LiNdGeO4 (Pbcn): calculated and measured properties

### Volume
| source | value | notes |
|---|---|---|
| DFT (r2SCAN) | 11.77 Å³/atom | calculated |
| hybrid DFT (HSE06) | 11.74 Å³/atom | calculated |
| expt. | 11.72 Å³/atom | diffraction |